Calculated properties

According to r2SCAN meta-GGA, the (0 0 1) AuHf$_2$ surface (I4/mmm, #139) (film 11.6 angstroms in thickness) has an average DOS within approximately ±0.2 eV of the Fermi level of 1.375 states/eV per atom.
At the WC level, the (1 1 1) face-centered cubic Au surface (film 11.8 angstroms in thickness) shows an average DOS within approximately ±0.2 eV of the Fermi level of 0.301 states/eV per atom.
According to PBE0@PBE, the (11-20) surface of Mg2PCl (P-6m2) (9.0 Å film) has a calculated min. direct gap of 3.368 eV.
According to r²SCAN+SOC, the (1 0 0) GeSiW surface (I4mm, #107) (film 9.8 angstroms in thickness) has a calculated electronic band gap of 0.00 eV.
At the DFT (PBE) level, CGeSi$_2$ (P$\bar{4}$m2, #115) shows a cell volume per atom of 15.4 Å^3/atom.
According to SevenNet-0 (machine-learned potential), Ag$_3$O$_4$Sb (P$\bar{4}$3n, #218) has a Hill-averaged Poisson ratio of 0.429, a speed of sound (longitudinal, polycrystalline) of 3.637 km/s, a speed of sound (shear waves, polycrystal) of 1.282 km/s and a Debye temperature Θ$_D$ from the average sound velocity of 172.5 K.
At the DFT (PBEsol) level, a neutral Ta vacancy in ScTaC2 (R-3m) (28-atom cell) shows an avg. 1NN radial relaxation around the defect (+ outward, − inward) of 0.105 Å and a maximum atomic displacement in the host lattice of 0.114 Å.
According to HSE06 hybrid DFT, the (0 1 0) GeN$_2$OSi surface (Cm, #8) (film 7.5 angstroms in thickness) has a VBM depth below vacuum of 7.38 eV.
According to AM05, the neutral point defect $\mathrm{V_{Sn}}$ in Ge$_2$SeSnTe$_2$ (P3m1, #156) (24-atom cell, chemical potentials of the pure elements) has a defect formation enthalpy ΔH$_f$ of 0.81 eV.
According to DFT (PBE), the neutral point defect $\mathrm{P_{N}}$ (site 1 of 3) in Al$_2$Ga$_4$N$_3$P$_3$ (P3m1, #156) (36-atom supercell) has an avg. 1NN radial relaxation around the defect (+ outward, − inward) of 0.300 Å and a maximum atomic displacement in the host lattice of 0.349 Å.
According to r2SCAN meta-GGA, Ge substituting for As in rock-salt YAs (Fm-3m) (1 in 16) has an a of 5.828 Å, a mean distance between the dopant and its 6 nearest neighbours of 2.910 Å and a relative change in mean atomic volume of 0.111 %.
According to PBE0@PBE, the (10-10) surface of MgZnO2 (R-3m) (5.2 Å film) has a calculated electronic band gap of 3.05 eV. When MgZnO2 (alloy, P63mc) is measured, the band gap is 4.5 eV (film).
According to SevenNet-l3i5 (machine-learned potential), H substituting for O in CaPd3O4 (Pm-3n) (1 in 16) has a ΔE$_{sub}$ of 2.16 eV.
At the DFT (PBEsol) level, the neutral point defect $\mathrm{As_{Ga}}$ in zincblende AsGa (32-atom supercell) shows an avg. 1NN radial relaxation around the defect (+ outward, − inward) of 0.132 Å and a maximum atomic displacement in the host lattice of 0.132 Å.
According to DFT (PBEsol), the (0 1 0) orthorhombic CoMnSi surface (Pnma, #62) (film 3.6 angstroms in thickness) has a mean NN distance of 2.342 Å, a z$_{max}$ − z$_{min}$ of the slab's atomic positions of 2.178 Å and a shortest interatomic contact of 2.323 Å.
According to DFT (PBE), the (10$\bar{1}$1) rhombohedral Ni$_3$S$_2$ surface (film 12.2 angstroms in thickness) has an average DOS within approximately ±0.2 eV of the Fermi level of 0.537 states/eV per atom.